With r2SCAN+rVV10, we obtain for Sr3MnFeO7 (Cmmm) (remark: doubtful: it includes the strain energy of another functional's geometry) a total energy with respect to the I4mm-ordered phase of 1.150 meV/atom.

With HSE06, we obtain for PtSn4 (P3121) an E<sub>form</sub> of -0.3 eV atom⁻¹.

With PBEsol, we obtain for NiAs-type MgTe (+4.5% biaxial strain in the (0001) plane) a hole effective mass (harmonic mean over directions) of 0.221 m_e, a strain energy E<sub>s</sub> of 30.36 meV/atom and a mean in-plane normal stress in the tension-positive convention of 3.946 GPa.

With HSE06, we obtain for Ni<sub>4</sub>Fe (I4/m) a magnetic moment per atom of 1.2 μB/atom. Experimentally, Ni0.8Fe0.2 (alloy, Fm-3m) has a saturation moment per atom of 1 μB.

Calculations on VLiTe<sub>2</sub> (P6<sub>3</sub>/mmc) with PBEsol yield a stiffness matrix element C13 of 31.83 GPa, a stiffness matrix element C33 of 80.73 GPa, a stiffness matrix element C44 of 33.81 GPa, a Poisson's ratio from the Hill-averaged bulk and shear moduli of 0.233, a longitudinal wave velocity of the polycrystalline aggregate of 4.033 km s⁻¹ and a shear sound speed (polycrystalline) of 2.380 km s⁻¹.

Calculations on C5H5Cl3Ti (P21/m) (at 1 GPa) with r2SCAN+D3(BJ) yield a unit-cell edge length a of 6.289 Å, a lattice parameter b of 10.19 Å, a lattice constant c of 6.388 Å, a crystallographic density D<sub>x</sub> of 1.989 g/cc, a mean nearest-neighbor separation of 1.406 Å and a smallest first-neighbour distance of titanium of 2.223 Å. In experiments on C5H5Cl3Ti (P21/m), a = 6.589, b = 10.395, c = 6.69 Å (296 K, X-ray diffraction, on the paper's own axes).

With SCAN, we obtain for MgCdO<sub>2</sub> (I-42d) an electron band mass of 0.27 m_e.

Calculations on NiPt<sub>2</sub>Pd<sub>3</sub>Fe<sub>2</sub> (Amm2) (-3% uniaxial strain along [010]) with PBEsol+DMFT yield a max. long-lived d moment (PM state) of 2.699 μ_B and a largest unscreened (instantaneous) d-shell local moment of 2.881 μ_B.